DFT results

According to r²SCAN0, AgTlCs2Br6 in Fm-3m has a unit-cell parameter a of 11.121 angstrom. In experiments on it, a = 11.08 Å.
According to rVV10, Cu2Sc in I4/mmm has a unit-cell parameter a of 3.321 angstrom and a lattice constant c of 8.368 angstrom.
At the PBE+D3 level, double perovskite lanthanum magnesium titanate shows a unit-cell parameter a of 5.548 angstrom, a cell length b of 5.595 angstrom, a lattice constant c of 9.612 angstrom and an interaxial angle β of 125.17 °. Experimentally, it has a = 5.564 Å (powder XRD, on the paper's own axes).
At the optB88-vdW level, Re3B in Cmcm shows a unit-cell parameter a of 2.907 angstrom, a cell length b of 9.425 angstrom and a lattice constant c of 7.349 angstrom. In experiments on Re3B (Cmcm), a = 2.89, b = 9.313, c = 7.258 Å (diffraction, on the paper's own axes).
At the HSE06+D3 level, paraelectric cesium dihydrogen phosphate shows a unit-cell parameter a of 4.873 angstrom, a cell length b of 6.271 angstrom, a lattice constant c of 7.747 angstrom and an interaxial angle β of 107.69 °. In experiments on it, a = 7.907, b = 6.388, c = 4.888 Å (monoclinic, paraelectric room-temperature phase, 300 K, powder X-ray diffraction, on the paper's own axes).
At the PBEsol level, alpha-zirconium tungstate shows a unit-cell parameter a of 9.204 angstrom. When it is measured, a = 9.154 Å (cubic).
According to vdW-DF2, osmium in P63/mmc has a unit-cell parameter a of 2.822 angstrom and a lattice constant c of 4.448 angstrom. Experimentally, it has a = 2.74, c = 4.32 Å (hcp, 298 K).
According to PBE, barite (barium sulfate) has a unit-cell parameter a of 8.984 angstrom, a cell length b of 5.548 angstrom and a lattice constant c of 7.259 angstrom. Measurements on it find a = 8.886, b = 5.455, c = 7.16 Å (single crystal, 300 K, single-crystal X-ray diffraction, on the paper's own axes).
According to vdW-DF2, Ni2In-type GaPtMn has a unit-cell parameter a of 4.464 angstrom and a lattice constant c of 5.792 angstrom. As measured, it has a = 4.334, c = 5.583 Å (single crystal, 300 K, single-crystal X-ray diffraction).
According to HSE06, tetragonal zircon bismuth vanadate has a unit-cell parameter a of 7.311 angstrom and a lattice constant c of 6.409 angstrom. Measurements on it find a = 7.303, c = 6.458 Å (dreyerite, zircon type).
According to revPBE+D3, Ba5B3O9F in Pnma has a unit-cell parameter a of 7.636 angstrom, a cell length b of 14.910 angstrom and a lattice constant c of 10.347 angstrom. Experiment gives it a = 7.608, b = 14.83, c = 10.287 Å (orthorhombic, Sr5(BO3)3F type, Pnma setting, X-ray diffraction, on the paper's own axes).
At the vdW-DF2 level, CdCl2-type nickel iodide shows a unit-cell parameter a of 4.121 angstrom and a lattice constant c of 20.343 angstrom. Experimentally, it has a = 3.934, c = 19.809 Å (single crystal, single-crystal X-ray diffraction).
At the r²SCANh level, L12 PdAu3 in Pm-3m shows a unit-cell parameter a of 4.064 angstrom.
According to r²SCAN0, AgAuTe4 in P2/c has a unit-cell parameter a of 9.000 angstrom, a cell length b of 4.696 angstrom, a lattice constant c of 10.133 angstrom and an interaxial angle β of 123.74 °. In experiments on it, b = 4.478 Å (X-ray structure refinement, on the paper's own axes).
According to r²SCAN0, SrNa2GeS4 in R3c has a unit-cell parameter a of 23.620 angstrom and a lattice constant c of 6.924 angstrom. In experiments on SrNa2GeS4 (R3c), a = 23.543, c = 6.946 Å (296 K, diffraction).
At the r²SCAN+D4 level, AgLaSb2 in P4/nmm shows a unit-cell parameter a of 4.389 angstrom and a lattice constant c of 11.011 angstrom. When it is measured, a = 4.39, c = 10.84 Å (tetragonal high-temperature phase).
According to revPBE, double perovskite strontium yttrium tantalate has a unit-cell parameter a of 5.879 angstrom, a cell length b of 5.964 angstrom, a lattice constant c of 10.201 angstrom and an interaxial angle β of 124.99 °.
According to PBE, chalcopyrite lithium gallium telluride in I-42d has a unit-cell parameter a of 6.405 angstrom and a lattice constant c of 11.990 angstrom. As measured, it has a = 6.338, c = 11.701 Å (chalcopyrite, 300 K, powder XRD).
According to PBE+D3, yttrium chloride in C2/m has a unit-cell parameter a of 6.861 angstrom, a cell length b of 11.832 angstrom, a lattice constant c of 6.379 angstrom and an interaxial angle β of 110.89 °. In experiments on YCl3 (C2/m), a = 6.92, b = 11.94, c = 6.44 Å (diffraction, on the paper's own axes).
According to r²SCAN+D4, InSmBa2Se5 in Cmc21 has a unit-cell parameter a of 4.308 angstrom, a cell length b of 19.004 angstrom and a lattice constant c of 13.372 angstrom. Experimentally, InSmBa2Se5 (Cmc21) has a = 4.287, b = 18.805, c = 13.25 Å (153 K, diffraction, on the paper's own axes).
According to rVV10, CrB-type yttrium monosilicide has a unit-cell parameter a of 4.296 angstrom, a cell length b of 10.584 angstrom and a lattice constant c of 3.852 angstrom. Experiment gives it a = 4.26, b = 10.53, c = 3.83 Å (orthorhombic Cmcm, 300 K, powder XRD, on the paper's own axes).
At the RPBE level, InNaSe2 in R-3m shows a unit-cell parameter a of 4.090 angstrom and a lattice constant c of 21.515 angstrom. In the lab, it shows a = 3.972, c = 20.89 Å (CsCl2I type).
According to rev-vdW-DF2, praseodymium dihydride in Fm-3m has a unit-cell parameter a of 5.533 angstrom. When it is measured, a = 5.516 Å (fluorite, 298 K).
At the MS2 level, orthorhombic arsenic pentoxide shows a unit-cell parameter a of 4.610 angstrom, a cell length b of 8.524 angstrom and a lattice constant c of 8.606 angstrom. Experiment gives As2O5 (P212121) a = 4.626, b = 8.45, c = 8.646 Å (diffraction, on the paper's own axes).
At the PBE0 level, Th3Si2 in P4/mbm shows a unit-cell parameter a of 7.874 angstrom and a lattice constant c of 4.131 angstrom. In the lab, it shows a = 7.835, c = 4.154 Å (diffraction).
At the r²SCANh level, chalcopyrite copper iron sulfide shows a unit-cell parameter a of 5.286 angstrom and a lattice constant c of 10.448 angstrom. Experiment gives it a = 5.25 Å (chalcopyrite, 298 K).
At the PBEsol level, β-GaNi shows a unit-cell parameter a of 2.875 angstrom. Experiment gives it a = 2.886 Å (diffraction).
At the revPBE+D3 level, yttrium hexaboride in Pm-3m shows a unit-cell parameter a of 4.059 angstrom. In the lab, it shows a = 4.113 Å (cubic, CsCl type).
According to AM05, AlB2-type TiB2 in P6/mmm has a unit-cell parameter a of 3.016 angstrom and a lattice constant c of 3.176 angstrom. Experiment gives it a = 3.028 Å (hexagonal).
According to rVV10, alpha-magnesium hydride in P42/mnm has a unit-cell parameter a of 4.506 angstrom and a lattice constant c of 3.000 angstrom. In the lab, MgH2 (P42/mnm) shows a = 4.501, c = 3.01 Å (α, rutile).
According to PBE, thallium vanadium sulfide in I-43m has a unit-cell parameter a of 7.679 angstrom. In experiments on Tl3VS4 (I-43m), a = 7.51 Å.
According to r²SCAN, 3R-zirconium dichloride has a unit-cell parameter a of 3.406 angstrom and a lattice constant c of 20.396 angstrom. As measured, it has a = 3.38 Å (3-layer polytype).